Computed values

## spinel magnesium scandium sulfide
MACE-MPA-0 (machine-learned potential) results
volume per atom: 22.0 Å³/atom
experiment: volume = 21.43 Å³/atom (diffraction)

## Al12SbP3As8 (No. 8)
PET-MAD-S 1.6 (machine-learned potential) results
volume per atom: 22.8 Å³/atom

## AlBN2 (No. 156)
r²SCAN results
volume per atom: 8.2 Å³/atom

## ordered AlP0.5As0.5 (No. 1)
PET-OMAD-S+D3(BJ) (machine-learned potential) results
volume per atom: 21.1 Å³/atom

## α-PtO2 (P-3m1)
r²SCAN+D3(BJ) results
volume per atom: 11.5 Å³/atom

## tetragonal germanium(IV) oxide
PBEsol results
volume per atom: 9.4 Å³/atom
experiment: volume = 9.22 Å³/atom (diffraction)

## ordered HfSn0.5Ge0.5O4 (No. 119)
PBEsol results
volume per atom: 12.3 Å³/atom

## ordered Hf1.5Zr0.5N (No. 38)
SevenNet-0 (machine-learned potential) results
volume per atom: 15.8 Å³/atom